Sn3C2Ge [P3m1] by PET-OMAD-S (machine-learned potential) → V/N 19.4 A^3/atom
AlInN2 [P3m1] by revPBE → V/N 13.5 A^3/atom
InTi2C MAX phase, at 6 GPa by PW91 → V/N 14.6 A^3/atom
InGaPAs [I212121] by GGA-PBEsol → V/N 23.9 A^3/atom
SnBi2CaO6 [R-3], -0.75% isotropic strain within the (0001) plane by AM05 → V/N 14.9 A^3/atom
Al8P2N3Sb3 [P3m1] by GGA-PBE → V/N 18.6 A^3/atom
3C-SiC [F-43m], -3% biaxial strain in the (001) plane by SCAN → V/N 9.9 A^3/atom; vs experimental value: unstrained SiC (F-43m): volume = 10.35 Å³/atom (diffraction)
ScSiGeNbO8 [I-4m2] by r2SCAN meta-GGA → V/N 10.8 A^3/atom
RuCuNi [I4mm] by GGA-PBEsol → V/N 11.8 A^3/atom
wurtzite CdS, +1.6% isotropic strain within the (0001) plane by Stillinger-Weber (force field) → V/N 25.4 A^3/atom; vs experimental value: unstrained CdS (P63mc): volume = 25.12 Å³/atom (diffraction)
Sr2ZnWO6 [P21/c] by PET-OMat-S (machine-learned potential) → V/N 13.1 A^3/atom; vs experimental value: volume = 12.52 Å³/atom (diffraction)
wurtzite CdSe, +1.6% isotropic strain within the (0001) plane by DFT-LDA → V/N 27.4 A^3/atom; vs experimental value: unstrained CdSe (P63mc): volume = 28.05 Å³/atom (diffraction)
delafossite RhCuO2 [R-3m] by PET-MAD-S 1.6 (machine-learned potential) → V/N 11.7 A^3/atom; vs experimental value: volume = 11.71 Å³/atom (diffraction)
AuGaTe2 [R-3m], at 2 GPa by PBE+D3 → V/N 23.7 A^3/atom
CrPdO2 [C2/m], under uniaxial strain of -1.5% in the [010] direction by DFT-LDA → V/N 10.3 A^3/atom
rock-salt HfN [Fm-3m] by MS2 → V/N 11.4 A^3/atom; vs experimental value: volume = 11.53 Å³/atom (diffraction)
As2Se3 [C2/m] by PET-OMat-S+D3(BJ) (machine-learned potential) → V/N 23.2 A^3/atom; vs experimental value: volume = 23.13 Å³/atom (diffraction)
IrCuAl6 [P-6m2] by PET-OMat-S (machine-learned potential) → V/N 15.7 A^3/atom
TmCoP2 [P4/nmm] by GGA-PBE → V/N 15.7 A^3/atom
ScAuGe [P63mc], at 10 GPa by PET-MAD-S 1.6 (machine-learned potential) → V/N 17.2 A^3/atom; vs experimental value: ScAuGe (P63mc) at ambient pressure: volume = 18.34 Å³/atom (diffraction)
TiW2HfO8 [Cmm2], -1.5% isotropic strain within the (001) plane by revPBE → V/N 11.7 A^3/atom
MnTe [P63/mmc] by MACE-MPA-0 (machine-learned potential) → V/N 23.9 A^3/atom; vs experimental value: volume = 25.08 Å³/atom (diffraction)
NbAgOH3 [P-1] by GGA-PBE → V/N 11.8 A^3/atom
MoNbN2 [P-6], under uniaxial strain of -1% in the [11-20] direction by PET-OMat-S (machine-learned potential) → V/N 11.2 A^3/atom
SnInAu [Cm] by DFT-LDA → V/N 23.2 A^3/atom
AuCa2N [Fm-3m] by GGA-PBEsol → V/N 18.5 A^3/atom; vs experimental value: AuCa2N (Cmcm): volume = 19.89 Å³/atom (diffraction)
Pt2Si [P63/mmc] by r2SCAN+rVV10 → V/N 14.9 A^3/atom; vs experimental value: Pt2Si (I4/mmm): volume = 15.49 Å³/atom (diffraction)
Co6VTa [P-6m2] by r2SCAN meta-GGA → V/N 11.1 A^3/atom
TiSi3O8 [R-3m] by MACE-MPA-0 (machine-learned potential) → V/N 19.0 A^3/atom
Mg4SSe3 [Pm] by GGA-PBEsol → V/N 25.2 A^3/atom
MnVCrO4 [C2/c] by PBE+U → V/N 11.5 A^3/atom
Sn4Cu [Ccce] by GGA-PBEsol → V/N 23.4 A^3/atom